{"formula": "MoO12Te3Y2", "sg": "Pnma, orthorhombic", "xc": "r²SCAN+rVV10", "compression modulus [GPa]": 66}
{"formula": "Be2CuGaTe4", "sg": "I-4, tetragonal", "xc": "DFT-r2SCAN", "compression modulus [GPa]": 57}
{"formula": "PtZnZr", "sg": "Pnma, orthorhombic", "xc": "DFT-r2SCAN", "compression modulus [GPa]": 150}
{"formula": "In3Se4Tl", "sg": "I422, tetragonal", "xc": "DFT-r2SCAN", "compression modulus [GPa]": 28}
{"formula": "ZrFe3Ge2", "sg": "P63/mmc", "xc": "DFT-r2SCAN", "compression modulus [GPa]": 135}
{"formula": "Ni(ClO4)2", "sg": "R-3", "xc": "r²SCAN+U+rVV10", "compression modulus [GPa]": 26}
{"formula": "Cu8Al15SbO32", "sg": "C2/m", "xc": "r²SCAN+U", "compression modulus [GPa]": 196}
{"formula": "PdIn31Sb32", "sg": "P-43m", "xc": "r²SCAN+rVV10", "compression modulus [GPa]": 46}
{"formula": "Al2As4Ca3", "sg": "C2/c, monoclinic", "xc": "DFT-r2SCAN", "compression modulus [GPa]": 55}
{"formula": "Ga2Sn2S5", "sg": "Pna21", "xc": "DFT-r2SCAN", "compression modulus [GPa]": 27}
{"formula": "Ba2O7SrTi2", "sg": "I4/mmm, tetragonal", "xc": "r²SCAN+rVV10", "compression modulus [GPa]": 139}
{"formula": "O3SbTl", "sg": "R-3, rhombohedral", "xc": "DFT-r2SCAN", "compression modulus [GPa]": 31}
{"formula": "FeH6LaNa", "sg": "F-43m, cubic", "xc": "DFT-r2SCAN", "compression modulus [GPa]": 65}
{"formula": "C40 vanadium digermanide", "sg": "P6422, hexagonal", "xc": "DFT-r2SCAN", "compression modulus [GPa]": 145}
{"formula": "CdC4N2H14Cl4", "sg": "P21/c, monoclinic", "xc": "r²SCAN+D4", "compression modulus [GPa]": 21}
{"formula": "B6Co21Ga2", "sg": "Fm-3m, cubic", "xc": "DFT-r2SCAN", "compression modulus [GPa]": 238}
{"formula": "Ti10VBi5", "sg": "I422", "xc": "DFT-r2SCAN", "compression modulus [GPa]": 95}
{"formula": "Ge4Sc2W3", "sg": "Pnma, orthorhombic", "xc": "DFT-r2SCAN", "compression modulus [GPa]": 171}
{"formula": "SrCaTi2O6", "sg": "Cmcm", "xc": "DFT-r2SCAN", "compression modulus [GPa]": 189}
{"formula": "In2Sr", "sg": "P63/mmc, hexagonal", "xc": "r²SCAN+rVV10", "compression modulus [GPa]": 42}
{"formula": "Sr2SnO4 (strontium orthostannate)", "sg": "Pbam, orthorhombic", "xc": "DFT-r2SCAN", "compression modulus [GPa]": 116, "expt.": "Sr2SnO4 (I4/mmm): bulk modulus 122 GPa (powder, synchrotron XRD in a diamond anvil cell)"}
{"formula": "Gd2S3-type scandium oxide", "sg": "Pnma, orthorhombic", "xc": "DFT-r2SCAN", "compression modulus [GPa]": 182, "expt.": "Sc2O3 (Ia-3): bulk modulus 154 GPa"}
{"formula": "CuPdSr", "sg": "Imma, orthorhombic", "xc": "DFT-r2SCAN", "compression modulus [GPa]": 75}
{"formula": "chalcopyrite MgP2Sn", "xc": "DFT-r2SCAN", "compression modulus [GPa]": 63}